Simulation summary

Compound, Space group, Case, observed, Theory, Result
theta-Fe3C, -, -, "saturation moment per atom 1.2 μB (cementite, 291 K, average per Fe atom at 18 C)", BEEF-vdW, net magnetic moment μ 1.5 μB/atom
Ta2K3AsS11, "Cc, #9", with r2SCAN cell and atomic positions, "optical gap 2.21 eV (powder, electronic absorption spectroscopy)", an optimally tuned hybrid with spin-orbit coupling, theoretical Eg (direct) 3.39 eV
Nb2Sr2O7, "Cmc21, #36", -, static permittivity 48 (at 10 kHz), HSEsol, static relative permittivity 49
LiMgPO4, Pnma, -, -, r2SCAN0, formation enthalpy -2.8 eV/atom
titanite-type CaSi2O5, -, -, volume 10.00 Å³/atom (diffraction), r2SCAN0, average volume per atom 10 A^3/atom
orthorhombic Cs2SO4, -, -, -, DFT-PBEsol, highest Γ-point phonon frequency including LO-TO splitting 1128 1/cm
EuLiPSe4, "Ama2, #40", -, band gap 2.0 eV, HSEsol, theoretical bandgap 1.5 eV
SnCdNa2S4, "C2, #5", geometry optimized at the r²SCAN+rVV10 level, -, r2SCANh, theoretical bandgap 3.0 eV
AlTa2C MAX phase, -, -, -, revPBE+D3, average volume per atom 14 A^3/atom
BaHgS2, Pmc21, on the r2SCAN+rVV10 structure, -, LC-ωPBE, theoretical bandgap 6.6 eV
beta-AlK3F6, -, -, "AlK3F6 (I41/a): formation enthalpy -795 kcal/mol, or -3.45 eV/atom (298 K)", PBE0, formation enthalpy -3.3 eV/atom
cubic CoSe2, Pa-3, -, -, DFT-PBE, m_spin(Co) 0.82 μB